DFT results

Within GGA-PBEsol, tetragonal Sn3AuSr (space group P4/nmm) is found to have a ρ_calc of 7.74 g/cm³ and an electronic density of states at the Fermi level N(EF) of 0.31 per eV per atom.
Within r²SCAN, orthorhombic PdNaRbP2 (space group Cmcm) is found to have a calculated direct gap Eg^dir of 1.25 eV.
orthorhombic BeHf (space group Cmcm) was studied in r²SCAN (remark: the magnetic order is undecided), where its largest atomic magnetic moment equals 0.11 μB, its magnetization equals 0.11 T, its absolute value of the spin polarization at EF equals 30 % and its ferromagnetic stabilization energy relative to the lowest competing magnetic order equals 2 meV per magnetic atom.
Within r2SCAN+rVV10, monoclinic Sr3As8P6 (space group P21/c) is found to have a ΔEf of -0.50 eV per atom.
SrBi (space group Cmcm) was studied in r²SCAN, where its ratio of the second-largest to the largest principal plasma energy equals 0.75.
orthorhombic CdNaAs (space group Pnma) was studied in r2SCAN+rVV10, where its mh* along the heaviest direction equals 0.84 m_0, its energy separation to the next band at the valence band maximum equals 0.00 eV, its minimum energy separation to the next conduction band for states near the CBM equals 0.53 eV, its minimum VB1–VB2 splitting over states near the VBM equals 0.00 eV, its larger of the average electron and hole effective masses equals 0.63 m_0 and its electron–hole directional contrast equals 1.4.
hexagonal MgBC (space group P63/mmc) was studied in r²SCAN, where its ρ_calc equals 3.01 g/cm³, its cohesive energy equals 5.17 eV per atom and its electronic density of states at the Fermi level N(EF) equals 0.167 per eV per atom.
Within r2SCAN+rVV10, half-Heusler BiCuMg is found to have a cell volume per atom of 21.1 A^3/atom.
orthorhombic Ni2ScLuB8 (space group Amm2) was studied in PBEsol, quasi-harmonic to first order, where its orientationally averaged linear TEC α at T = 300 K (GGA-PBEsol) equals 7.5 10⁻⁶/K, its average linear thermal expansion coefficient from 300 to 1000 K calculated with PBEsol equals 9.5 10⁻⁶/K, its average Grüneisen parameter at 300 K (PBEsol) equals 1.51 and its PBEsol thermal pressure coefficient at 300 K equals 4.70 MPa/K.
cubic Pd2MgCaH6 (space group Fm-3m) was studied in GGA-PBEsol, where its ρ_calc equals 4.98 g/cm³ and its electronic density of states at the Fermi level N(EF) equals 0.11 per eV per atom.
Within r2SCAN+rVV10, from the Fermi surface, monoclinic Ta3CsTe3 (space group P21/m) is found to have a direction-averaged plasma frequency of 2.11 eV.
Experimentally, Ca3PN (Pm-3m) has a volume of 21.16 Å³/atom (diffraction). cubic Ca3PN (space group Pm-3m) was studied in r2SCAN+rVV10, where its cell volume per atom equals 20.6 A^3/atom.
monoclinic LiSbP2Se6 (space group P21) was studied in r²SCAN, where its ρ_calc equals 4.19 g/cm³, its energy above the lowest-energy combination of other phases equals 49 meV per atom and its cohesive energy equals 2.97 eV per atom.
PtThTe (space group P4/nmm) was studied in GGA-PBEsol, where its smallest principal value of the phonon-limited resistivity tensor at 300 K equals 19.21 μΩ·cm, its ρ_max/ρ_min over crystal directions equals 5.95, its phonon contribution to the electrical resistivity at 77 K (Ziman formula) equals 5.71 μΩ·cm, its temperature coefficient of resistivity (TCR) due to electron-phonon scattering at 300 K equals 0.34 % per K, its electron momentum relaxation time at 300 K (Drude model) equals 18.0 fs and its ħω_p (PBEsol) equals 3.19 eV.
Within r2SCAN+rVV10, monoclinic GaBrF (space group P21/c) is found to have a ΔEf of -1.68 eV per atom.
tetragonal BeZnSe2 (space group I-42d) was studied in HSE, where its calculated electronic band gap equals 3.57 eV.